[r2SCAN+rVV10] BrCl₄Cs₃Tb₂Te₂ (Pmmn, #59): ΔE_f = -2.20 eV per atom
[r2SCAN] DyAu2Al2 (P4/nmm): K_0 = 115 GPa
[r2SCAN+U] BiCoO₃ (P2₁/m, #11): ΔE_f = -1.29 eV per atom
[r2SCANh] Li₄Mo₇O₃₂OsPr₄ (P1, #1) (remark: 4f levels left out): calculated band-gap energy = 1.67 eV
[r2SCAN] Fe₂GeScSiZr (Pmma, #51): site magnetic moment (max.) = 2.72 Bohr magnetons, saturation magnetization = 0.59 T, magnitude of the spin polarisation of the Fermi-level density of states = 23 %, energy change from FM to the most stable non-FM ordering = 28 meV per magnetic atom
[r2SCAN+rVV10] Se₂Sr₃Te (Immm, #71): G = 28 GPa, tensile modulus = 68 GPa
[r2SCAN] LaNiSn(101) slab (Pnma, #62): H adsorption energy (r2SCAN) = -0.86 eV, ΔE_ads(NH₂) at the r²SCAN level = -1.15 eV, r2SCAN adsorption energy of H relative to that of NH₂ = 0.29 eV
[r2SCAN+rVV10] TlBa22BiTh8S56 (Cm): ΔE_f = -1.94 eV per atom
[r2SCAN] N₄Sc₅ (R-3m, #166): total magnetic moment per atom = 0.00 μB per atom
[HSE06] SiBAsO6 (P21): calculated minimum vertical gap between the valence and conduction bands = 6.76 eV
[r2SCAN+rVV10] Hf₁₅N₁₆ (P-3m1, #164): K_0 = 264 GPa
[r2SCAN] Ag₆Ba₁₂Na(211) slab (Im-3, #204): electron work function = 2.33 eV
[the study of adsorption in HSE06+D4 (starting from r2SCAN's structures)] Ni2SiP (Pbca), (001) surface: Cl adsorption energy (HSE06+D4) = -1.37 eV, ΔE_ads(OH) at the HSE06-D4 level = -1.29 eV, HSE06-D4 adsorption energy of Cl relative to that of OH = -0.08 eV
[r2SCAN+rVV10] LiVSiS3 (P-31m), neutral V vacancy, V-rich: defect formation enthalpy ΔH_f = 2.90 eV
[r2SCAN] MoO₃ (P2₁3, #198): V/N = 17.2 A^3/atom [measured: MoO3 (Pnma): volume = 12.69 Å³/atom (diffraction)]
[DD-r2SCANH with spin-orbit coupling] MgCdSn2P4 (I-4): smallest vertical gap relative to the band gap E_g, both from DD-r2SCANH = 0.00 eV
[r2SCAN] CaMnSi (P4/nmm, #129): site magnetic moment (max.) = 3.75 Bohr magnetons, saturation magnetization = 0.00 T, energy change from FM to the most stable non-FM ordering = -297 meV per magnetic atom [measured: ordered moment = 3.3 μB (for Mn, roughly, by neutron diffraction)]
[r2SCAN] Co₂Ga₇Mg₃ (C2/c, #15): ΔE_f = -0.20 eV per atom
[r2SCAN+rVV10] In₂N₄SnZn (I-42m, #121): V/N = 14.4 A^3/atom
[r2SCAN+rVV10] Bi₂HfKTa₁₆ (P4mm, #99): mass per unit volume = 14.83 g/cm3, energy relative to the most stable decomposition products = 48 meV/atom, cohesive energy E_c = 7.34 eV per atom, Fermi-level density of states = 1.06 per eV per atom
[HSE06 with spin-orbit coupling where it matters, at 300 K] Ga₂O₈SbTa (P2/c, #13): m*_DOS,e (HSE06) = 4.16 mₑ
[HSE06] SScSe (C2/m, #12): calculated minimum vertical gap between the valence and conduction bands = 1.92 eV, calculated SOC-corrected band gap = 1.85 eV
[a fit to the RPA's screening (on r2SCAN's bands)] Cl₃CsHg (P3₂, #145): screening wavenumber = 1.21 Å⁻¹
[r2SCAN] CaCdHfO₆Pb (R3, #146), point defect V_O⁰: net moment change per monovacancy (ΔM_vac) = 0.00 Bohr magnetons